First-principles data

- PbSi4C2Ge3 (space group No. 160), (0001)-plane biaxial strain: +1.2%: DFT (LDA) calculated band gap 0.00 eV
- GeSiN2O (space group P21), +0.75% biaxial strain in the (010) plane: PBE+D3 calculated band gap 3.77 eV
- Ruddlesden-Popper Ba2PbO4 (space group I4/mmm): DFT (PBE) calculated band gap 1.21 eV; vs observed: band gap = 1.45 eV (powder, diffuse reflectance)
- ScNbO4 (space group Cmmm): LAK calculated band gap 2.62 eV; vs observed: ScNbO4 (monoclinic wolframite-type, P2/c): band gap = 4.8 eV (powder, UV-vis diffuse reflectance)
- SnC (space group No. 186), -2.4% strain along the [1-100] axis, no transverse cell relaxation: DFT (PBE) calculated band gap 0.72 eV
- ordered ZnSe0.5Te0.5 (space group No. 6), Pm-ordered, unlike-pair fraction 56%: HSE06@PBE calculated band gap 1.99 eV; vs observed: ZnSe0.5Te0.5 (alloy, F-43m): band gap = 2.3 eV
- MgCd2Se3 (space group No. 186): DFT (PBEsol) calculated band gap 0.98 eV
- ZnSiPBi (space group No. 160), at a pressure of 1.5 GPa: AM05 calculated band gap 0.00 eV